Calculated properties

As measured, PrRuSi (P4/nmm) has a volume of 20.15 Å³/atom (diffraction).
Task: estimate the DFT-PBEsol result for PrRuSi (P4/nmm).
Answer: cell volume per atom 19.4 Å³/atom

Q: What does DFT-PBEsol give for Ru2Pt2GeSi3 (Pm)?
A: The cell volume per atom is 14.3 Å³/atom.

Task: estimate the SevenNet-0+D3(BJ) (machine-learned potential) result for CdCs2S2 (Ibam).
Answer: cell volume per atom 34.1 Å³/atom

Task: estimate the DFT-PBEsol result for Cu5FCl4 (I4/mmm).
Answer: cell volume per atom 15.6 Å³/atom

Task: estimate the DFT-PBEsol result for ordered Si0.5Ge0.5S2 (P222_1).
Answer: cell volume per atom 22.5 Å³/atom

When Cs2KVF6 (Fm-3m) is measured, the volume is 18.51 Å³/atom (diffraction).
Task: estimate the DFT-PBEsol result for Cs2KVF6 (Fm-3m).
Answer: cell volume per atom 18.2 Å³/atom

Experiment gives MnSe (P63mc) a volume of 24.70 Å³/atom (diffraction).
Q: What does DFT-PBEsol give for manganese selenide (Cmcm) (remark: not the ground state; doubtful: it relaxed to a cell whose proportions differ from the given one's by over 8%)?
A: The cell volume per atom is 17.5 Å³/atom.

Experimentally, In2O3 (R-3c) has a volume of 12.61 Å³/atom (diffraction).
Task: estimate the DFT-PBEsol result for In2O3 (Pnma).
Answer: cell volume per atom 11.9 Å³/atom

Q: What does GFN1-xTB (tight binding) give for SnGe5 (Cm)?
A: The cell volume per atom is 25.4 Å³/atom.

Task: estimate the DFT-r2SCAN result for Ca2CuAgMnO2S2 (I-4m2).
Answer: cell volume per atom 15.6 Å³/atom

In experiments on unstrained Mg3BN3 (P63/mmc), the volume is 12.46 Å³/atom (diffraction).
Task: estimate the DFT-r2SCAN result for magnesium boron nitride (P4/mmm) ((001) biaxial strain, ε = +2%).
Answer: cell volume per atom 11.0 Å³/atom

Q: What does rVV10 give for Sn4Ti (Cmmm)?
A: The cell volume per atom is 26.5 Å³/atom.